Calculated properties

Formula	Symmetry	System	Theory	Calculated energy band gap [eV]	measured
Pb3Hg3Zn2Se8	Cmm2	-	GGA-PBE	0.4	-
HfSi5N8	I-4	-	LDA	3.3	-
GaAl3N4	P3m1	-0.8% uniaxial strain along [0001]	LDA	3.6	Al0.75Ga0.25N (alloy, wurtzite, P63mc): band gap 5.25 eV (film, 300 K, deep-UV photoluminescence)
Ca3ZnF8	Cmmm	-3.6% biaxial strain in the (100) plane, other dimensions held	PBE+U	6.7	-
WGeSi	Cm	-	rSCAN	0.0	-
MgSn3O4	Cm	+2.4% uniaxial strain along [001], other dimensions held	PBE0@PBE	2.6	-
BaCoSnS4	I-4	on the lattice of BaCoSnSe4	GGA-PBE	0.6	-
La2Zr2O7	Fd-3m	+1% uniaxial strain along [111], other dimensions held	GGA-PBEsol	3.9	-
Sc3InAlN5	Imm2	-0.75% biaxial strain in the (001) plane	LDA	0.9	-
ordered GaSb0.75As0.25	Cm	+2% biaxial strain in the (001) plane, other dimensions held	TASK	0.0	unstrained GaSb0.75As0.25 (alloy, F-43m): band gap 0.68 eV (polycrystal, 300 K, optical)
3C-SiC	F-43m	-	LAK	2.2	band gap 2.3 eV (β, sphalerite, 298 K)
VPt2Si3	Pmc21	+1.2% biaxial strain in the (001) plane	TPSS	0.0	-
Al4P3As	R3m	+4.5% shear strain between [0001] and [11-20]	GGA-PBE	1.2	-
Se	P3121	+1.2% biaxial strain in the (0001) plane	GLLB-SC	1.0	unstrained Se (P3121): band gap 1.8 eV (0 K)
In2Ga2P2SbAs	Cm	-	r²SCAN+D3(BJ)	0.2	-
h-BN	P63/mmc	-1.5% biaxial strain in the (0001) plane	HSE06@PBE	4.9	unstrained BN (hexagonal, P63/mmc): band gap 6.0 eV